Calculated properties

ordered AlAs$_{0.25}$Sb$_{0.75}$ (P3m1) by r2SCAN -> unit cell dimension a 4.269 Å, lattice constant c 14.08 Å
zinc-blende gallium(III) nitride, substitutional iridium on the gallium site (Ir$_{\mathrm{Ga}}$), 1-in-16 replacement by r2SCAN -> unit cell dimension a 4.517 Å, avg. dopant–NN distance (4 neighbors) 2.062 Å, volume change per atom 1.298 %
BaAl$_{2}$S$_{2}$Se$_{2}$ (Cccm), substitutional arsenic on the selenium site (As$_{\mathrm{Se}}$), 25% As substitution by HSE06 -> unit cell dimension a 6.117 Å, unit-cell edge length b 11.24 Å, lattice constant c 11.31 Å, avg. dopant–NN distance (2 neighbors) 2.461 Å, volume change per atom 0.528 %
ordered GaP$_{0.375}$As$_{0.625}$ (R3m) by r2SCAN -> unit cell dimension a 3.950 Å, lattice constant c 77.40 Å
A15 V$_{3}$Ir (Pm$\bar{3}$n), substitutional platinum on the iridium site (Pt$_{\mathrm{Ir}}$), 12.5% Pt substitution by r2SCAN -> unit cell dimension a 4.760 Å, avg. dopant–NN distance (12 neighbors) 2.679 Å, volume change per atom 0.241 %
Pt$_{2}$AuAg$_{8}$ (C2/m) by r2SCAN -> unit cell dimension a 14.69 Å, unit-cell edge length b 4.087 Å, lattice constant c 6.368 Å, crystal density 13.01 g/cc, average nearest-neighbor distance 2.832 Å, interaxial angle β in the conventional cell 104.4 °
A-lanthanum(III) oxide, substitutional erbium on the lanthanum site (Er$_{\mathrm{La}}$), 1-in-18 replacement by PBEsol -> unit cell dimension a 3.893 Å, lattice constant c 6.020 Å, avg. dopant–NN distance (7 neighbors) 2.416 Å, volume change per atom -1.007 %
Ta$_{2}$Nb$_{7}$ (C2/m), substitutional tungsten on the niobium site (W$_{\mathrm{Nb}}$) (site 1 of 4), 1-in-28 replacement by r2SCAN -> unit cell dimension a 13.65 Å, unit-cell edge length b 4.673 Å, lattice constant c 5.451 Å, avg. dopant–NN distance (8 neighbors) 2.823 Å, volume change per atom -0.401 %
NbPtSi (Pnma), substitutional silver on the platinum site (Ag$_{\mathrm{Pt}}$), 1-in-8 replacement by r2SCAN -> unit cell dimension a 6.471 Å, unit-cell edge length b 3.809 Å, lattice constant c 7.442 Å, avg. dopant–NN distance (4 neighbors) 2.491 Å, volume change per atom 0.628 %
Ti$_{4}$C$_{3}$N (Pm$\bar{3}$m), substitutional oxygen on the nitrogen site (O$_{\mathrm{N}}$), 1-in-4 replacement by r2SCAN -> unit cell dimension a 4.309 Å, avg. dopant–NN distance (6 neighbors) 2.209 Å, volume change per atom 0.135 %
CdHg3Zn2S6 (P3m1) by r2SCAN -> unit cell dimension a 4.037 Å, lattice constant c 20.10 Å
DyNbO4 (C2/c) by PBEsol -> unit cell dimension a 7.002 Å, unit-cell edge length b 10.92 Å, lattice constant c 5.058 Å, crystal density 7.284 g/cc, average nearest-neighbor distance 1.954 Å, interaxial angle β in the conventional cell 131.2 °; vs observed: b = 11 Å (diffraction, on the paper's own axes)
PdAl4Si (R-3m) by r2SCAN -> unit cell dimension a 4.225 Å, lattice constant c 20.30 Å
Au$_{2}$CuSn (R3m), substitutional zinc on the gold site (Zn$_{\mathrm{Au}}$) (11-fold site), 12.5% Zn substitution by r2SCAN -> unit cell dimension a 4.338 Å, lattice constant c 13.79 Å, avg. dopant–NN distance (11 neighbors) 2.884 Å, volume change per atom -1.030 %
Zr$_{2}$TiS$_{3}$Se$_{3}$, substitutional scandium on the zirconium site (Sc$_{\mathrm{Zr}}$) (next to 3 S and 3 Se) in a sheet, 1-in-6 replacement by r2SCAN -> unit cell dimension a 3.650 Å, unit-cell edge length b 18.99 Å, vertical distance between the top and bottom atoms 3.261 Å, avg. dopant–NN distance (6 neighbors) 2.627 Å, relative change in area per atom -1.081 %
indium sulphide (I4$_{1}$/amd), substitutional germanium on the indium site (Ge$_{\mathrm{In}}$) (site 1 of 3), 1-in-16 replacement by r2SCAN -> unit cell dimension a 7.652 Å, lattice constant c 32.62 Å, avg. dopant–NN distance (6 neighbors) 2.560 Å, volume change per atom -0.736 %